DFT results

Experimentally, BiSBr (Pnma) has a band gap of 1.95 eV (experimental value quoted from Springer Materials). Calculations on BiSBr in No. 62 with HSE06 yield a calculated band gap of 2.4 eV.
With HSE06, we obtain for Pb4OSe3 in No. 129 a calculated band gap of 0.9 eV.
Calculations on NiGeS in Cc with HSE06 yield a calculated band gap of 1.7 eV.
With HSE06, we obtain for SrAgP in No. 194 a calculated band gap of 0.9 eV.